{"formula": "trigonal HfZrTiS6", "sg": "P3m1, no. 156", "case": "under uniaxial strain of -1.5% in the [11-20] direction", "xc": "r²SCAN+D3(BJ)", "remark": "without LO-TO splitting", "highest-frequency Γ mode without LO–TO splitting [cm^-1]": 374}
{"formula": "tetragonal hafnium dioxide", "case": "+3% equibiaxial strain in (110)", "experiment": "unstrained HfO2 (P21/c): highest zone-centre phonon = 773 cm⁻¹ (Raman scattering)", "xc": "PBEsol", "remark": "without LO-TO splitting", "highest-frequency Γ mode without LO–TO splitting [cm^-1]": 649}
{"formula": "rhombohedral In4Al3Sb6As", "sg": "R3m, no. 160", "xc": "PBEsol", "remark": "without LO-TO splitting", "highest-frequency Γ mode without LO–TO splitting [cm^-1]": 315}
{"formula": "trigonal GeBi4Te7", "sg": "P-3m1, no. 164", "case": "-3% equibiaxial strain in (0001)", "xc": "GFN1-xTB (tight binding)", "remark": "without LO-TO splitting", "highest-frequency Γ mode without LO–TO splitting [cm^-1]": 203}
{"formula": "trigonal MnNi3Ga2", "sg": "P-3m1, no. 164", "case": "+1.5% (0001) biaxial strain, out-of-plane dimension fixed", "xc": "r2SCAN", "remark": "without LO-TO splitting", "highest-frequency Γ mode without LO–TO splitting [cm^-1]": 259}
{"formula": "tetragonal ordered Mg0.5Cd0.5O", "sg": "I-42d, no. 122", "xc": "PBEsol", "remark": "without LO-TO splitting", "highest-frequency Γ mode without LO–TO splitting [cm^-1]": 546}
{"formula": "orthorhombic ordered Ge0.5Si0.5O2", "sg": "Cmmm, no. 65", "case": "+2% equibiaxial strain in (001)", "xc": "PBEsol", "remark": "without LO-TO splitting", "highest-frequency Γ mode without LO–TO splitting [cm^-1]": 835}
{"formula": "tetragonal IrPtSn4", "sg": "P4/mmm, no. 123", "case": "+1.6% equibiaxial strain in (001)", "xc": "PBEsol", "remark": "without LO-TO splitting", "highest-frequency Γ mode without LO–TO splitting [cm^-1]": 190}
{"formula": "tetragonal Hf2Au3Ag", "sg": "P4mm, no. 99", "xc": "PBEsol", "remark": "without LO-TO splitting", "highest-frequency Γ mode without LO–TO splitting [cm^-1]": 164}
{"formula": "triclinic Ba4BiAs3O10", "sg": "P1, no. 1", "case": "in the Ba4BiSb3O10 lattice", "xc": "r2SCAN", "remark": "without LO-TO splitting", "highest-frequency Γ mode without LO–TO splitting [cm^-1]": 718}
{"formula": "tetragonal Ni2PdSi2", "sg": "P4/mbm, no. 127", "xc": "PBEsol", "remark": "without LO-TO splitting", "highest-frequency Γ mode without LO–TO splitting [cm^-1]": 423}
{"formula": "LuTi2Mn3", "sg": "P4/mmm", "xc": "MACE-MPA-0 (machine-learned potential)", "remark": "without LO-TO splitting", "highest-frequency Γ mode without LO–TO splitting [cm^-1]": 206}
{"formula": "CuGeF6", "sg": "P-1", "case": "-1% biaxial strain in the (001) plane", "xc": "PBEsol", "remark": "without LO-TO splitting", "highest-frequency Γ mode without LO–TO splitting [cm^-1]": 639}
{"formula": "trigonal ordered Ba0.5Sr0.5CuAs", "sg": "P-3m1, no. 164", "xc": "PBEsol", "remark": "without LO-TO splitting", "highest-frequency Γ mode without LO–TO splitting [cm^-1]": 197}
{"formula": "hexagonal ZnPbSSe", "sg": "P-6m2, no. 187", "xc": "r²SCAN+rVV10", "remark": "without LO-TO splitting", "highest-frequency Γ mode without LO–TO splitting [cm^-1]": 248}
{"formula": "tetragonal Ca2HgNAs", "sg": "P4/mmm, no. 123", "xc": "r2SCAN", "remark": "without LO-TO splitting", "highest-frequency Γ mode without LO–TO splitting [cm^-1]": 536}
{"formula": "rhombohedral CsIrSe2", "sg": "R-3m, no. 166", "xc": "r2SCAN", "remark": "without LO-TO splitting", "highest-frequency Γ mode without LO–TO splitting [cm^-1]": 213}
{"formula": "Sr5S4Se", "sg": "C2/m", "xc": "PET-OMat-S (machine-learned potential)", "remark": "without LO-TO splitting", "highest-frequency Γ mode without LO–TO splitting [cm^-1]": 230}
{"formula": "trigonal SrMgCu2Ag2", "sg": "P-3m1, no. 164", "xc": "PBEsol", "remark": "without LO-TO splitting", "highest-frequency Γ mode without LO–TO splitting [cm^-1]": 216}
{"formula": "PbSiAs2", "sg": "I-42d", "xc": "HSE06", "remark": "without LO-TO splitting", "highest-frequency Γ mode without LO–TO splitting [cm^-1]": 410}
{"formula": "SrLaAuS3", "sg": "Cmcm", "case": "on the lattice of SrYAuS3", "xc": "PBEsol", "remark": "without LO-TO splitting", "highest-frequency Γ mode without LO–TO splitting [cm^-1]": 301}
{"formula": "cubic RuNi3Si8", "sg": "Pm-3m, no. 221", "xc": "MACE-MPA-0 (machine-learned potential)", "remark": "without LO-TO splitting", "highest-frequency Γ mode without LO–TO splitting [cm^-1]": 385}
{"formula": "rhombohedral ZnCrF6", "sg": "R-3, no. 148", "case": "under uniaxial strain of -1.2% in the [0001] direction", "xc": "PBEsol", "remark": "without LO-TO splitting", "highest-frequency Γ mode without LO–TO splitting [cm^-1]": 630}
{"formula": "Ca4Bi2O", "sg": "I4/mmm", "xc": "PBEsol", "remark": "without LO-TO splitting", "highest-frequency Γ mode without LO–TO splitting [cm^-1]": 313}
{"formula": "tetragonal Ba3Sc2O7", "sg": "I4/mmm, no. 139", "xc": "MACE-MPA-0 (machine-learned potential)", "remark": "without LO-TO splitting", "highest-frequency Γ mode without LO–TO splitting [cm^-1]": 434}
{"formula": "monoclinic KAgZnS2", "sg": "P2/c, no. 13", "case": "in the KAgCdS2 lattice", "xc": "PBEsol", "remark": "without LO-TO splitting", "highest-frequency Γ mode without LO–TO splitting [cm^-1]": 352}
{"formula": "monoclinic CuCl3", "sg": "C2/m, no. 12", "xc": "HSE06+D3(BJ)", "remark": "not the ground state; without LO-TO splitting", "highest-frequency Γ mode without LO–TO splitting [cm^-1]": 304}
{"formula": "rhombohedral antimony", "sg": "R-3m, no. 166", "case": "+0.5% equibiaxial strain in (11-20)", "experiment": "unstrained Sb (R-3m): highest zone-centre phonon = 155.8 cm⁻¹ (single crystal, 7 K, femtosecond pump-probe reflectivity)", "xc": "HSE06", "remark": "without LO-TO splitting", "highest-frequency Γ mode without LO–TO splitting [cm^-1]": 168}
{"formula": "tetragonal YZnNiPb2", "sg": "I-4m2, no. 119", "xc": "r2SCAN", "remark": "without LO-TO splitting", "highest-frequency Γ mode without LO–TO splitting [cm^-1]": 174}
{"formula": "hexagonal molybdenum mononitride", "sg": "P6_3/mmc, no. 194", "case": "-1.2% equibiaxial strain in (11-20)", "xc": "SevenNet-0 (machine-learned potential)", "remark": "without LO-TO splitting", "highest-frequency Γ mode without LO–TO splitting [cm^-1]": 525}
{"formula": "Cu3Ag", "sg": "I4/mmm", "xc": "PBEsol", "remark": "without LO-TO splitting", "highest-frequency Γ mode without LO–TO splitting [cm^-1]": 232}
{"formula": "orthorhombic VWRhPt", "sg": "Pmmm, no. 47", "case": "+4.5% shear deformation between [100] and [001]", "xc": "r2SCAN", "remark": "without LO-TO splitting", "highest-frequency Γ mode without LO–TO splitting [cm^-1]": 252}